Computed values

When orthorhombic Ca2Cu4In3 [#64] is calculated with r²SCAN, the real part of the dielectric constant at a wavelength of 633 nm is -14 and the imaginary part of the dielectric function at 633 nm is 13.
When RbPbPS4 [P212121] is calculated with r²SCAN+rVV10, the mean Bader charge on rubidium atoms is 0.85 e, the mean Bader charge on lead atoms is 1.15 e, the mean Bader charge on phosphorus atoms is 1.61 e and the mean Bader charge on sulfur atoms is -0.90 e.
We ran r²SCAN on Ni2Rh4GaAl [P4/mmm] and found that its density ρ is 10 g cm⁻³.
When monoclinic Ag6Al5 [#8] is calculated with r²SCAN, the bulk modulus is 102 GPa.
We ran r²SCAN on rhombohedral AgCu(SO4)2 [#148] and found that its minimum S–O interatomic distance is 1.46 Å, its minimum Cu–O interatomic distance is 1.98 Å and its minimum Ag–O interatomic distance is 2.74 Å.
When monoclinic Ca2FePdO6 [#12] is calculated with HSE06, the theoretical band-gap energy is 0.1 eV.
We ran r²SCAN+rVV10 on NH4PO2N2H4 [P21/c] and found that its electron density-of-states effective mass is 0.51 m0, its effective density of states for electrons at room temperature is 9.2e+18 per cm³, its splitting between the lowest and second-lowest conduction bands is 1.90 eV, its mh* is 6.7 m0, its hole DOS effective mass is 6.0 m0 and its VB effective density of states at room temperature is 3.7e+20 per cm³.
We ran r²SCAN on NaLiCdF4 [Imma] and found that its effective electron mass in the b direction is 0.59 m0, its electron m* (∥ c) is 0.64 m0 and its electron m* (∥ a) is 0.69 m0.
We ran r²SCAN on hexagonal KYbO2 [#194] and found that its depth of the other spin channel's band edge below the valence band maximum is 0.49 eV and its energy of the other spin channel's band edge above the conduction band minimum is 2.96 eV.
When monoclinic MgTi5 [#8] is calculated with r²SCAN, the average atomic basin volume of magnesium from Bader analysis is 6.8 Å³ and the average atomic basin volume of titanium from Bader analysis is 20.3 Å³.
We ran r²SCAN on Cs4K2Cd2O [C2/m] and found that its minimum K–O interatomic distance is 2.66 Å, its minimum Cs–O interatomic distance is 2.86 Å and its minimum K–Cd interatomic distance is 3.81 Å.
When monoclinic PbGa2UI8 [#10] is calculated with r²SCAN+U, the mean Bader charge on lead atoms is 1.04 e, the mean Bader charge on gallium atoms is 0.59 e, the mean Bader charge on uranium atoms is 2.01 e and the mean Bader charge on iodine atoms is -0.53 e.
When β-tin tungstate is calculated with r²SCAN, the bulk modulus is 19 GPa. In experiments on it, the bulk modulus is 22.9 GPa (powder, synchrotron XRD in a diamond-anvil cell).
We ran r²SCAN on hexagonal Lu2Ni17 [#194] and found that its DOS at EF is 1.01 per eV per atom.
We ran r²SCAN on tetragonal Ti5AuGa4 [#123] and found that its Fermi-level DOS projected onto Ti 3d orbitals (per eV per Ti atom) is 1.00, its Fermi-level DOS projected onto Au 5d orbitals (per eV per Au atom) is 0.12, its Fermi-level DOS projected onto Ga 4s orbitals (per eV per Ga atom) is 0.012 and its Fermi-level DOS projected onto Ga 4p orbitals (per eV per Ga atom) is 0.13.
When orthorhombic TaNiS5 [#63] is calculated with r²SCAN+rVV10, the stiffness coefficient c44 is 4.9 GPa, the stiffness coefficient c55 is 30.8 GPa and the stiffness coefficient c66 is 7.9 GPa.
We ran r²SCAN on Pd9AuBi2 [P4/mmm] and found that its plasma energy is 2.47 eV, its root mean square (RMS) electron velocity on the Fermi surface is 2.60 ×10⁵ m/s, its figure of merit ρ0λ is 25.1 ×10⁻¹⁶ Ω m², its lowest free-carrier plasma energy is 2.16 eV, its largest intraband plasma frequency is 2.61 eV and its ρλ product along the best axis is 23.8 ×10⁻¹⁶ Ω m².
We ran r²SCAN+U on orthorhombic La3UO7 [#63] and found that its minimum U–O interatomic distance is 2.12 Å and its minimum La–O interatomic distance is 2.35 Å.
We ran r²SCAN on orthorhombic LaNiZn2Ga [#44] and found that its lightness (L*) is 78, its color coordinate a* is 6, its colour coordinate b* is -3 and its C* (CIELAB color) is 6.
We ran r²SCAN on cubic Y6In2N [#225] and found that its volume-normalized absorption cross section of a small nanosphere in water (400–700 nm) is 23 μm²/μm³ and its volume-normalized absorption cross section of a small nanosphere in water (700–1350 nm) is 5.7 μm²/μm³.
We ran HSE06 on orthorhombic Ag2SnTe3 [#36] and found that its theoretical band-gap energy is 0.6 eV. In experiments on Ag2SnTe3 (phase not stated), the band gap is 0.08 eV (electrical).
When Ca3Mn2O7 [Cmcm] is calculated with r²SCAN+U, the mean Bader charge on calcium atoms is 1.59 e, the mean Bader charge on manganese atoms is 2.02 e and the mean Bader charge on oxygen atoms is -1.26 e.
We ran r²SCAN on monoclinic Ba2Mg3Si4 [#12] and found that its rigidity modulus is 42.4 GPa, its Young's modulus of elasticity is 101 GPa, its ν is 0.18, its density ρ is 3.50 g cm⁻³, its bulk modulus under hydrostatic loading is 53.1 GPa and its A^U is 0.14.
When orthorhombic Hf2PdGa [#38] is calculated with r²SCAN, the average atomic basin volume of hafnium from Bader analysis is 15.6 Å³, the average atomic basin volume of palladium from Bader analysis is 22.4 Å³ and the average atomic basin volume of gallium from Bader analysis is 20.1 Å³.